crystal; symmetry; system; theory; V/N [Å³/atom]; lab value
HfNbCN; R3m, No. 160; -; LDA; 11.1; -
LuAgF4; P4/mmm, No. 123; -; PBEsol; 13.7; -
CrGe2; Fmmm, No. 69; -; r²SCAN; 13.6; -
MgCd4ZnO6; Pm, No. 6; -; SevenNet-l3i5 (machine-learned potential); 18.8; -
Ba4As; Pm-3m, No. 221; -; HISS+SOC; 57.2; -
MoPt2Au2; P-3m1; -; SevenNet-l3i5 (machine-learned potential); 16.9; -
In3GaSe3S; R3m; at 1 GPa; PET-OMat-S+D3(BJ) (machine-learned potential); 26.5; -
AuSbSn; P4/nmm, No. 129; -; vdW-DF-C09; 24.7; -
Ca3SeC3; Cmmm; +1% uniaxial strain along [010]; PET-MAD-S 1.6+D3(BJ) (machine-learned potential); 20.8; -
TiSi4C5; I-4, No. 82; +2.4% biaxial strain in the (001) plane; r²SCAN; 11.2; -
SrCaMgPBi; Cmc2_1, No. 36; -; PET-MAD-S 1.6 (machine-learned potential); 29.3; -
wurtzite ZnO; P63mc; -2.25% biaxial strain in the (10-10) plane; r²SCAN+D4; 11.5; unstrained ZnO (P63mc): volume = 11.80 Å³/atom (diffraction)
InBi; P4/nmm, No. 129; -; HSE06+D3(BJ); 28.2; volume = 29.88 Å³/atom (diffraction)
rocksalt TiC; -; +1.5% uniaxial strain along [110]; TPSS; 10.3; unstrained TiC (Fm-3m): volume = 10.13 Å³/atom (diffraction)
Na4AlInI6; C2/m, No. 12; -; AM05; 35.9; -
KSbS2; C2/c, No. 15; -0.75% uniaxial strain along [010]; PBEsol; 28.5; -
Pt5Ga; P2/m, No. 10; -; HSE06; 15.0; -
Zr5MoC2N4; P-6m2, No. 187; -; PBEsol; 11.7; -
K2H2S; C2/c, No. 15; -; HSE06; 20.9; -
In4BP3Sb2; Cm, No. 8; -; PBEsol; 25.2; -
MgCdZn2O4; I-4m2, No. 119; -; r²SCAN; 10.7; -
KNaTeBr2Cl4; C2, No. 5; -; r²SCAN; 32.9; -
La2W4PbSiGe2C2; I4mm, No. 107; -; r²SCAN; 17.6; -
TiNiZnIn; F-43m, No. 216; -; MACE-MPA-0 (machine-learned potential); 15.2; -